{"formula": "tetragonal IrPdY₂", "sg": "P4/mmm, tetragonal", "case": "Mössbauer signal from 193Ir nuclei", "xc": "DFT (r2SCAN)", "quadrupole splitting ΔEQ of Ir [mm/s]": 0.74, "EFG Vzz (Ir) [×10²¹ V/m²]": 4.79, "asymmetry parameter of the electric field gradient at Ir": 0.00}
{"formula": "monoclinic CaMg₂Sr₂", "sg": "P2₁/m, monoclinic", "xc": "DFT (r2SCAN)", "Sr 4d contribution to N(EF) in states per eV per Sr atom": 0.86, "Ca 3d contribution to N(EF) in states per eV per Ca atom": 0.67}
{"formula": "AgBIF4", "sg": "C2/m", "xc": "r2SCAN+rVV10 shifted to the HSE06 gap", "direct optical absorption coefficient α at λ = 589 nm [per μm]": 6.5}
{"formula": "monoclinic Se₄TiV", "sg": "P2/m, monoclinic", "xc": "r2SCAN with spin–orbit coupling", "mL(Ti) with the spin axis along [−0.55 0 1] [Bohr magnetons]": -0.002, "mL(V) with the spin axis along [−0.55 0 1] [Bohr magnetons]": -0.031, "mL(Ti) with the spin axis along [1 0 0.54] [Bohr magnetons]": 0.002, "mL(V) with the spin axis along [1 0 0.54] [Bohr magnetons]": -0.021}
{"formula": "amorphous Al0.8B0.2O1.5 on 4H-SiC", "xc": "r2SCAN with hybrid band edges", "remark": "a learned potential made the glass; this method failed a lab check: barrier for electrons", "ΔEc (insulator relative to the semiconductor) [eV]": 1.241}
{"formula": "trigonal In₂S₆Zn₃", "sg": "P3m1, trigonal", "xc": "r2SCAN with spin–orbit coupling", "remark": "The undoped crystal's own electrons and holes change the coefficient by 10 μV/K or more up to 10¹⁹ per cm³ at 600 K and up to 10¹⁹ at 900 K, and the second set's often at heavier doping and lower temperature too. Those values, of which some even have their sign reversed, hang on the gap, and on giving electrons and holes the same relaxation time. r2SCAN usually makes a gap too narrow. HSE06 gives these bands a gap of 0.74 eV", "intrinsic c-axis thermopower at 300 K [μV/K]": -616, "intrinsic c-axis thermopower at 600 K [μV/K]": -354, "intrinsic c-axis thermopower at 900 K [μV/K]": -265}
{"formula": "monoclinic B₂BeCaO₅", "sg": "P2₁/c, monoclinic", "case": "hole-type charge carriers", "xc": "r2SCAN with spin–orbit coupling", "remark": "The holes are so heavy that they may hop rather than move in bands, which the calculation assumes", "maximum S²σ/τ at 900 K [×10¹⁰ W/(m K² s)]": 15}
{"formula": "orthorhombic Ba₅In₄S₇Te₄", "sg": "Imm2, orthorhombic", "case": "hole-type charge carriers", "xc": "HSE06 with spin–orbit coupling", "thermopower at 900 K for a doping level of 1e+18 cm⁻³ [μV/K]": 574, "thermopower at 900 K for a doping level of 1e+19 cm⁻³ [μV/K]": 376, "thermopower at 900 K for a doping level of 1e+20 cm⁻³ [μV/K]": 183, "thermopower at 900 K for a doping level of 1e+21 cm⁻³ [μV/K]": 53}
{"formula": "rhombohedral Cd₅STe₄", "sg": "R3m, rhombohedral", "xc": "r2SCAN+rVV10", "root-mean-square displacement of Cd along one axis at 298 K [Å]": 0.163, "root-mean-square displacement of Te along one axis at 298 K [Å]": 0.147, "root-mean-square displacement of S along one axis at 298 K [Å]": 0.128}
{"formula": "tetragonal potassium hexabromoosmate(IV)", "sg": "I4/mmm, tetragonal", "xc": "r2SCAN+rVV10", "EFG Vzz (Os) [×10²¹ V/m²]": 33.2, "asymmetry parameter of the electric field gradient at Os": 0.00}
{"formula": "o-phosphorus(V) oxide", "case": "at 600 K", "xc": "DFT (r2SCAN)", "median group speed of heat-carrying modes in the direction of poorest heat conduction [km s⁻¹]": 1.9}
{"formula": "tetragonal CdCe₂O₂Se₂", "sg": "P4₂/nmc, tetragonal", "xc": "DFT (r2SCAN)", "opposite-spin conduction band edge above the CBM [eV]": 0.21}
{"formula": "CaLaRhAu", "sg": "Amm2", "xc": "DFT (r2SCAN)", "modulus of the gold nuclear quadrupole coupling e²Qq/h [MHz]": 206, "highest NQR transition frequency for Au [MHz]": 107}
{"formula": "monoclinic cobalt metaphosphate", "sg": "C2/c, monoclinic", "case": "at 300 K", "xc": "r2SCAN+U", "frequency at which the normalised accumulated lattice thermal conductivity reaches 90% [cm^-1]": 199}
{"formula": "cubic GaSb(100)/tetragonal ZnSnAs₂(100) heterojunction, fit 3", "xc": "r2SCAN+rVV10 with HSE06 band edges", "remark": "not checked against measurements", "barrier height for holes going from the film to the substrate [eV]": 0.43, "barrier height for electrons going from the substrate to the film [eV]": 0.40}
{"formula": "CrIr2Al8", "sg": "Immm", "xc": "DFT (r2SCAN)", "EFG Vzz (Ir) [×10²¹ V/m²]": -16.1, "asymmetry parameter of the electric field gradient at Ir": 0.69}
{"formula": "half-Heusler HoNiSb", "case": "on the r2SCAN structure", "xc": "r2SCAN+DMFT at 600 K with a fixed double counting, paramagnetic", "remark": "4f levels left out", "theoretical bandgap energy [eV]": 0.3, "lab value": "band gap = 0.15 eV (thermal activation gap)"}
{"formula": "hexagonal AlCs₆S₄", "sg": "P6₃mc, hexagonal", "xc": "r2SCAN+rVV10", "average volume per atom [Å³/atom]": 37}
{"formula": "monoclinic CoMnO₃", "sg": "C2/m, monoclinic", "xc": "DFT (r2SCAN)", "Curie point Tc [K]": 330, "mean-field ordering temperature [K]": 532, "magnon bandwidth W [meV]": 109, "lab value": "CoMnO3 (R-3): Curie temperature = 391 K"}
{"formula": "rhombohedral CoMnN₂", "sg": "R3m, rhombohedral", "xc": "r2SCAN with spin–orbit coupling", "MAE per unit volume [MJ/m³]": -0.47, "magneto-crystalline anisotropy energy E_MCA [meV per magnetic atom]": -0.060}
{"formula": "monoclinic N₃WY", "sg": "P2₁/m, monoclinic", "case": "manganese at the tungsten position, in equilibrium with the phases into which the crystal would decompose", "xc": "r2SCAN with HSE06 band edges", "remark": "further charges may be stable", "E_f(q = +1, EF = E_VBM) [eV]": 3.39, "E_f(q = 0, EF = E_VBM) [eV]": 3.89, "E_f(q = -1, EF = E_VBM) [eV]": 5.04, "E_f(q = -2, EF = E_VBM) [eV]": 6.70, "E_f(q = -3, EF = E_VBM) [eV]": 9.21}
{"formula": "orthorhombic Hf₂MgO₅", "sg": "Cmcm, orthorhombic", "case": "hafnium-on-magnesium antisite, in the growth that favours it most", "xc": "r2SCAN with HSE06 band edges", "formation energy ΔEf with the Fermi level at the center of the bandgap [eV]": -2.28}
{"formula": "Sr6GeN2", "sg": "C2/m", "xc": "r2SCAN+rVV10", "formation energy per atom [eV/atom]": -0.6}
{"formula": "monoclinic Bi₂Se₃O₁₀(100)/emplectite BiCuS₂(100) heterojunction", "xc": "r2SCAN+rVV10 with HSE06 band edges", "remark": "this method missed its lab check", "barrier height for electrons going from the substrate to the film [eV]": 0.36}
{"formula": "trigonal IrNi₇Pt₄", "sg": "P3̄m1, trigonal", "xc": "DFT (r2SCAN)", "EFG Vzz (Ir) [×10²¹ V/m²]": 9.03, "asymmetry parameter of the electric field gradient at Ir": 0.00, "modulus of the iridium nuclear quadrupole coupling e²Qq/h [MHz]": 178, "highest NQR transition frequency for Ir [MHz]": 89.1}
{"formula": "monoclinic FeNi₂PdPt", "sg": "P2₁/m, monoclinic", "xc": "DFT (r2SCAN)", "EFG Vzz (Pt) [×10²¹ V/m²]": 4.90, "asymmetry parameter of the electric field gradient at Pt": 0.42}
{"formula": "orthorhombic CrGeOS", "sg": "Amm2, orthorhombic", "xc": "r2SCAN with spin–orbit coupling", "MAE per unit volume [MJ/m³]": 0.013, "magneto-crystalline anisotropy energy E_MCA [meV per magnetic atom]": 0.0052}
{"formula": "10H-zinc(II) sulfide", "sg": "P6₃mc, hexagonal", "case": "electron carriers", "xc": "HSE06 with spin–orbit coupling", "thermopower at 600 K for a doping level of 1e+18 cm⁻³ [μV/K]": -377, "thermopower at 600 K for a doping level of 1e+19 cm⁻³ [μV/K]": -190, "thermopower at 600 K for a doping level of 1e+20 cm⁻³ [μV/K]": -60}
{"formula": "Mn2FeIr", "sg": "I-4m2", "case": "193Ir Mössbauer spectrum", "xc": "DFT (r2SCAN)", "quadrupole splitting ΔEQ of Ir [mm/s]": 0.85, "EFG Vzz (Ir) [×10²¹ V/m²]": 5.53, "asymmetry parameter of the electric field gradient at Ir": 0.00}
{"formula": "tetragonal Hf₃O₈Ti", "sg": "I4̄2m, tetragonal", "case": "gadolinium at the hafnium position, site 2a at 0 0 0, in the growth that favours it most", "xc": "r2SCAN with HSE06 band edges", "formation energy ΔEf with the Fermi level at the center of the bandgap [eV]": -0.03}
{"formula": "TlCoFe2Cl8", "sg": "P-1", "xc": "hybrid DFT (HSE06)", "max. abs. magnetic moment per Fe atom (within atomic spheres) [Bohr magnetons]": 4.05, "max. abs. magnetic moment per Co atom (within atomic spheres) [Bohr magnetons]": 2.67, "max. abs. magnetic moment per Cl atom (within atomic spheres) [Bohr magnetons]": 0.19}
{"formula": "monoclinic As₂MgO₈Zn₂", "sg": "P2₁/c, monoclinic", "case": "vanadium at the magnesium position, in the growth that favours it most", "xc": "r2SCAN with HSE06 band edges", "remark": "further charges may be stable", "E_f(q = +3, EF = E_VBM) [eV]": -4.24, "E_f(q = +2, EF = E_VBM) [eV]": -3.69, "E_f(q = +1, EF = E_VBM) [eV]": -1.89, "E_f(q = 0, EF = E_VBM) [eV]": 1.79, "E_f(q = -1, EF = E_VBM) [eV]": 6.39, "E_f(q = -2, EF = E_VBM) [eV]": 10.96}